When monoclinic Na₂Mn₂S₃ in C2/c is calculated with DFT (r2SCAN), the net magnetic moment is 0.00 μB per atom.
When trigonal MgZn₂Be₂Te₅ in P3̄m1 is calculated with r2SCAN+rVV10, the density is 5.24 g/cm³, the energy above competing phases is 214 meV/atom, the cohesive energy is 2.94 eV/atom and the states at Fermi level is 0.28 per eV per atom.
We ran DFT (r2SCAN) on orthorhombic HfRh₂Sn₂ in Pmmn and found that its density is 10.65 g/cm³, its energy above competing phases is 21 meV/atom, its cohesive energy is 5.45 eV/atom and its states at Fermi level is 0.41 per eV per atom.
We ran DFT (r2SCAN) on rhombohedral SrLa₃SbSe₄ in R3 and found that its formation energy is -2.11 eV per atom.
When orthorhombic Bi₂Ga₄O₉ in Pbam is calculated with r2SCANh, the calculated band gap is 4.19 eV. In experiments on Bi2Ga4O9 (Pbam), the band gap is 2.75 eV (powder).
We ran hybrid DFT (HSE06) on BaMgFe4O8 in P-31m and found that its calculated least direct gap is 4.81 eV, its density is 4.83 g/cm³ and its energy above competing phases is 24 meV/atom.
We ran DFT (r2SCAN) on the (100) surface plane of orthorhombic LaNb₂O₆ in Pnma and found that its surface energy is 1.17 J/m².
We ran r2SCAN+rVV10 on rhombohedral Hg₂SnSe₂ in R3̄m (no spin) and found that its density is 9.03 g/cm³, its cohesive energy is 2.31 eV/atom and its states at Fermi level is 0.423 per eV per atom.
We ran r2SCAN+U on orthorhombic NiIrO₄ in Cmmm and found that its formation energy is -1.00 eV per atom.
When monoclinic CuAl₃O₅ in P2₁/c is calculated with DFT (r2SCAN), the net magnetic moment is 0.00 μB per atom.
We ran r2SCAN+U on rhombohedral Cu₂Co₃O₄ in R3̄m and found that its formation energy is -0.86 eV per atom.
We ran DFT (r2SCAN) on tetragonal W₃Si₄ in I4/mmm and found that its calculated band gap is 0.00 eV.